Simulation summary

* rhombohedral Cd5 S4 Te1 [R3m]: GGA-PBEsol G_VRH 15.67 GPa, Hill-averaged Young's modulus 42.97 GPa, stiffness matrix element C11 78.15 GPa, stiffness matrix element C12 47.78 GPa, stiffness matrix element C13 39.52 GPa, stiffness matrix element C33 88.67 GPa
* trigonal MoCl₆ (molybdenum chloride) [P-31m], at 2 GPa: LDA theoretical min. direct gap 0.576 eV
* Ga2TeSe [P-6m2], -1.2% uniaxial strain along [11-20]: HSE06+D3 theoretical min. direct gap 1.102 eV, energy difference ΔE with respect to the unstrained lattice 1.216 meV atom⁻¹, uniaxial stress (+ tensile, − compressive) -1.018 GPa; vs lab value: GaTe0.5Se0.5 (alloy, monoclinic, C2/m): band gap 1.8 eV (nanostructure, photoluminescence)
* cubic NbRuCuAl intermetallic [F-43m]: LDA cell volume per atom 14 Å³ per atom
* 1T-TiS2 [P-3m1], -1% uniaxial strain along [11-20]: HSE06+D3(BJ) (remark: without LO-TO splitting) maximum zone-center phonon frequency (no LO-TO splitting) 419 1/cm
* InAu2Sb [R-3m], +2.4% uniaxial strain along [1-100]: optB86b-vdW (remark: doubtful) energy difference ΔE with respect to the unstrained lattice 0.626 meV atom⁻¹
* WZn [P21/m]: GGA-PBEsol total EPC strength λ 0.250, electronic mean free path at T = 300 K 11.41 nm
* B2 ScRu [Pm-3m]: LDA (VWN) electronic DOS in a window of about ±0.4 eV centered on the Fermi energy 0.957 states/eV per atom
* rhombohedral Cu1 P1 Sn1 Te1 [R3m]: GGA-PBEsol stiffness matrix element C13 42.20 GPa, stiffness matrix element C33 107.3 GPa, stiffness matrix element C44 22.34 GPa, polycrystalline Poisson's ratio ν (Hill average) 0.358, longitudinal wave velocity of the polycrystalline aggregate 3.982 km s⁻¹, polycrystalline transverse sound velocity 1.873 km s⁻¹
* monoclinic Y₄SnGe₃ (yttrium tin germanide) [Cm]: MACE-MPA-0 (machine-learned potential) incompressibility 74 GPa
* LiHf4InC2 [P-6m2]: SCAN+rVV10 theoretical E_gap 0.0 eV
* chalcopyrite CuInS₂: HSE06 theoretical E_gap 1.3 eV; vs lab value: band gap 1.43 eV (chalcopyrite)
* hexagonal F1 S1 Y1 [P-6m2]: GGA-PBEsol E_f -3.0 eV/atom
* orthorhombic TiNbRu₃Ga intermetallic [Amm2], +3% strain along the [001] axis, no transverse cell relaxation: PET-OMat-S (machine-learned potential) (remark: without LO-TO splitting) maximum zone-center phonon frequency (no LO-TO splitting) 246 1/cm
* hexagonal ZrCdCu intermetallic [P-6m2]: r2SCAN+rVV10 electronic DOS in a window of about ±0.2 eV centered on the Fermi energy 0.538 states/eV per atom, mean carrier speed at the Fermi energy 4.585 10⁵ m/s, Drude plasma energy ħω_p averaged over directions 4.575 eV, Drude plasma frequency for light polarized in the basal plane 2.681 eV, ħω_p,c 6.958 eV, orientation-averaged ρλ product 12.80 10⁻¹⁶ Ω m²
* BaMgB2O5 [C2], -1% biaxial strain in the (100) plane: SevenNet-0+D3(BJ) (machine-learned potential) energy difference ΔE with respect to the unstrained lattice 0.847 meV atom⁻¹, ⟨σ_∥⟩ (tension positive) -1.038 GPa
* orthorhombic RuRh intermetallic [Pmmn], fixed RuPt cell: SOGGA electronic DOS in a window of about ±0.2 eV centered on the Fermi energy 1.097 states/eV per atom, mean carrier speed at the Fermi energy 4.632 10⁵ m/s
* tetragonal SrPd₂As₂ (strontium palladium arsenide) [I4/mmm]: SCAN cell volume per atom 20 Å³ per atom
* AlNbO4 [F-43m]: r²SCAN cell volume per atom 24 Å³ per atom
* hexagonal MoN (molybdenum nitride) [P6₃/mmc], -0.5% strain applied along the [0001] axis: HSE06 (remark: without LO-TO splitting) maximum zone-center phonon frequency (no LO-TO splitting) 643 1/cm
* monoclinic TiSn₂Se₆ (titanium tin selenide) [C2/m], -3% (001) biaxial strain, out-of-plane dimension fixed: MS1 electronic DOS in a window of about ±0.2 eV centered on the Fermi energy 0.140 states/eV per atom
* hexagonal B2 Nb4 P1 Sn1 [P-6m2]: SevenNet-l3i5 (machine-learned potential) G_VRH 66.40 GPa, Hill-averaged Young's modulus 174.1 GPa, stiffness matrix element C11 213.8 GPa, stiffness matrix element C12 89.02 GPa, stiffness matrix element C13 134.2 GPa, stiffness matrix element C33 276.9 GPa
* cubic Mn₆InGaC₂ (manganese indium gallium carbide) [Fm-3m], +2% strain along the [001] axis, no transverse cell relaxation: HISS theoretical E_gap 0.0 eV
* orthorhombic Mg3 S1 Se2 [Immm]: r²SCAN (remark: without LO-TO splitting) maximum zone-center phonon frequency (no LO-TO splitting) 260 1/cm